Within r2SCAN, the (310) surface of zirconium germanide Zr3Ge [P42/n, no. 86] is found to have a WF of 3.4 eV. Within r2SCAN+rVV10, CuPt-ordered GaAlAs2 is found to have a volumetric mass density of 4.53 g/cc, an energy above the convex hull of competing phases of 3 meV per atom and a crystal binding energy relative to isolated atoms of 3.74 eV atom⁻¹. Within a Pourbaix diagram (r2SCAN, with tabulated energies of ions and oxides), the calcium manganese oxide CaMn4O8 [P21/c, no. 14] (pH: 7) is found to have a ΔG_pbx (pH 7, 1.23 V) of 0.07 eV atom⁻¹, an atomic fraction lost to dissolution or gas evolution at pH 7 and 1.23 V (excluding O and H) of 20 % and a volume of O-bearing solid corrosion products normalized to the volume of material consumed (pH 7, 1.23 V) of 0.8. Within r2SCAN, MgAg7Zn4 [Cmmm] is found to have a mean atomic volume of 16 Å^3/atom. Within r2SCAN+rVV10, SrAlSiN3 [Cc, no. 9] is found to have a rigidity modulus of 102 GPa and a Young's modulus (Y) of 255 GPa. a (10-14)-oriented Th2CN surface [R-3m, no. 166] was studied in r2SCAN, where its E_ads(O) from r2SCAN equals -1.744 eV. Within r2SCAN, Zr7MoO16 [P1] is found to have a B0 of 216 GPa. Within r2SCAN+rVV10, BaPbSi2O6 [Cmcm, no. 63] is found to have a net spin moment of 0.0 μB/atom. the titanium mercury oxide Ti3Hg3O [Fd-3m, no. 227] was studied in r2SCAN+rVV10, where its B0 equals 116 GPa. Within r2SCAN, Sc2CoZn [Fm-3m] is found to have a mean atomic volume of 17 Å^3/atom. Within r2SCAN, the barium magnesium oxide BaMgO2 [Cmcm, no. 63] is found to have a mean atomic volume of 16 Å^3/atom. Within r2SCAN+rVV10, Ca2NbO4 [Pbam] is found to have a maximum local magnetic moment of 0.40 μB, a saturation magnetisation μ_0M_s of 0.00 T and a ferromagnetic stabilization energy relative to the lowest competing magnetic order of -34 meV per magnetic atom. The (100) surface of TiTa6W5 intermetallic [Immm, no. 71] was studied in r2SCAN, where its surface energy σ equals 2.9 J/m². The Be_i defect in magnesium zirconium nitride MgZr2N3 [Pnma, no. 62] was studied in r2SCAN, where its Be binding energy (one added atom) equals -3.22 eV, its volume occupied by a single inserted Be atom equals 6.8 Å³ and its change in total magnetic moment of the cell on adding one Be atom equals 0.00 μB. the barium phosphide Ba3P4 [Fdd2, no. 43] was studied in r2SCAN+rVV10, where its B0 equals 40 GPa. Within r2SCAN+rVV10, Er3NiSn2 intermetallic [Pnma, no. 62] is found to have a formation energy per atom of -0.8 eV atom⁻¹. Within r2SCAN, ThNi2Al3 [P6/mmm] is found to have a rigidity modulus of 84 GPa and a Young's modulus (Y) of 209 GPa. CrMn2B4 [Immm] was studied in r2SCAN, where its maximum local magnetic moment equals 2.33 μB, its saturation magnetisation μ_0M_s equals 0.72 T, its absolute DOS spin polarization at EF equals 42 % and its ferromagnetic stabilization energy relative to the lowest competing magnetic order equals -23 meV per magnetic atom. Co3Al2Si [P4/mmm] (compare: elements) was studied in PBEsol, where its volume calculated with the PBEsol functional equals 10.98 Å^3/atom, its E_form at the PBEsol level equals -0.629 eV atom⁻¹ and its maximum local magnetic moment (PBEsol) equals 0.48 μB. Within HSE06, ZnMo2O7 [P21] is found to have a theoretical band gap Eg of 4.9 eV. Within r2SCAN, a (102)-oriented BeCdSi2P4 surface [I-4, no. 82] is found to have a surface energy σ of 0.9 J/m². a (110)-oriented BeZnSi2P4 surface [I-4, no. 82] was studied in DD-RSH-CAM, as a correction to r2SCAN, where its EA (DD-RSH-CAM) equals 3.98 eV and its DD-RSH-CAM ionization energy (IE) of the lowest-energy facet equals 5.98 eV. Within r2SCAN, Ti8C3N [P63mc] is found to have an elongation of the equilibrium crystal shape of 1.04, a Wulff shape flatness of 1, a Wulff-shape surface energy Σγ_hkl A_hkl/ΣA_hkl of 2.375 J/m², an energy of formation for a particle 5 nanometres in size of -0.651 eV atom⁻¹ and a sphericity of the Wulff shape of 0.95. In experiments on HoP (Fm-3m), the density is 7.304 g/cm³ (X-ray). rock-salt holmium monophosphide was studied in r2SCAN+rVV10, where its volumetric mass density equals 7.35 g/cc, its energy above the convex hull of competing phases equals -277 meV per atom and its density of states at the Fermi level equals 0.08 per eV per atom.